LiCa2AsO (space group P4/mmm) / CAM-B3LYP / theoretical lowest direct band-gap energy E_dir: 3.829 eV
KScIn₂I₅Cl (space group #1) / DFT-HSE06 (remark: without LO-TO splitting) / top zone-centre optical mode: 288 cm⁻¹
In₂AlPTe₃ (space group #8) / DFT-r2SCAN / V/N: 31 Å^3/atom
kesterite Cu₂ZnSnSe₄ (space group #82), (100) biaxial strain, ε = -0.5% / PET-OMat-S (machine-learned potential) (remark: without LO-TO splitting) / top zone-centre optical mode: 211 cm⁻¹ [measured: unstrained Cu2ZnSnSe4 (I-4): highest zone-centre phonon = 236 cm⁻¹ (powder, Raman)]
L10 NiPt / PBEsol+DMFT / largest persistent d-electron local moment in the paramagnet: 0.331 μB / instantaneous d-shell moment (maximum over sites): 1.067 μB / quasi-particle mass in units of the bare band mass: 1.645
Ga4P3N (space group R3m) / PET-OMAD-S (machine-learned potential) / V/N: 18 Å^3/atom
V₃PdN (space group #221) / GAM (remark: without LO-TO splitting) / top zone-centre optical mode: 658 cm⁻¹
LaInS₂ (space group #166) / DFT-r2SCAN / electron band mass: 1.77 mₑ